Computed values

DFT (PBE) run on indium(III) oxide (space group P4̄2₁c) finished: volume = 16.2 Å³ per atom [experiment: In2O3 (R-3c): volume = 12.61 Å³/atom (diffraction)]
DFT (PBEsol) run on NbLaBa₂O₆ (space group C2/m), (010) plane strained biaxially by +1.5% finished: volume = 16.1 Å³ per atom [experiment: unstrained NbLaBa2O6 (C2/m): volume = 15.61 Å³/atom (300 K, diffraction)]
SevenNet-l3i5 (machine-learned potential) run on Sn₃CuZr₅ (space group P6₃/mcm) finished: volume = 21.4 Å³ per atom
DFT (PBE) run on ordered Ga₀.₇₅Al₀.₂₅P₀.₇₅As₀.₂₅ (space group Amm2), +2.4% axial strain in the [100] direction finished: volume = 21.8 Å³ per atom
PET-OMat-S (machine-learned potential) run on D022 titanium trialuminide finished: volume = 15.8 Å³ per atom
PET-OMat-S (machine-learned potential) run on Be2Ti (space group Fd-3m), at 9 GPa finished: volume = 10.4 Å³ per atom
r2SCAN meta-GGA run on Sn2Ge3SSe4 (space group Cm) finished: volume = 24.9 Å³ per atom
DFT (PBEsol) run on GaScAl2O6 (space group R3) finished: volume = 9.5 Å³ per atom
DFT (PBEsol) run on inverse Heusler Mn2RuSi (space group F-43m) (remark: doubtful) finished: volume = 11.8 Å³ per atom
PET-MAD-S 1.6+D3(BJ) (machine-learned potential) run on ordered Cd₀.₅Zn₀.₅O (space group Pmc2₁), Pm chemical order, 67% hetero-pairs finished: volume = 13.7 Å³ per atom
PBE+D3(BJ) run on CdGa2SnO6 (space group P-3m1), +2% biaxial strain in the (0001) plane finished: volume = 12.3 Å³ per atom
PET-OMat-S (machine-learned potential) run on Al4P3As (space group Amm2) finished: volume = 21.5 Å³ per atom
r2SCAN meta-GGA run on Sn₂PdAg₅ (space group Pm) finished: volume = 18.2 Å³ per atom
r2SCAN meta-GGA run on HfSi₄Ge₅ (space group I4̄m2) finished: volume = 22.7 Å³ per atom
PBE+D3(BJ)+SOC run on stannous oxide (space group Pmn2₁), (010) plane strained biaxially by +0.5% (remark: doubtful: it relaxed to a cell whose proportions differ from the given one's by over 8%) finished: volume = 17.7 Å³ per atom [experiment: unstrained SnO (P4/nmm): volume = 17.48 Å³/atom (diffraction)]
MACE-MPA-0 (machine-learned potential) run on ThFe2 (space group Fd-3m), at 12 GPa finished: volume = 15.5 Å³ per atom [experiment: ThFe2 (I4/mmm) at ambient pressure: volume = 26.69 Å³/atom (diffraction)]
DFT (PBE) run on Ag4STe (space group R-3m) finished: volume = 22.8 Å³ per atom
MACE-MPA-0 (machine-learned potential) run on Hf₃SiO₈ (space group Immm) finished: volume = 11.5 Å³ per atom
PET-OMat-S (machine-learned potential) run on trinickel disulfide (space group R32) finished: volume = 13.4 Å³ per atom [experiment: volume = 13.50 Å³/atom (diffraction)]
PBE+D3(BJ) run on Mo₂WNbS₈ (space group P6̄m2), at a pressure of 1 GPa finished: volume = 17.3 Å³ per atom
PET-OMat-S (machine-learned potential) run on Ga3Al3As5Bi (space group P3m1) finished: volume = 25.2 Å³ per atom
SevenNet-l3i5 (machine-learned potential) run on potassium tetrafluoroargentate(II) (space group C2/m) finished: volume = 17.9 Å³ per atom [experiment: K2AgF4 (Cmce): volume = 17.95 Å³/atom (200 K, diffraction)]
PBEsol+SOC run on HfPbBi₂O₆ (space group R3̄), at a pressure of 3 GPa finished: volume = 15.6 Å³ per atom
MACE-MPA-0 (machine-learned potential) run on YIn₂ScN₄ (space group C2/m) finished: volume = 13.1 Å³ per atom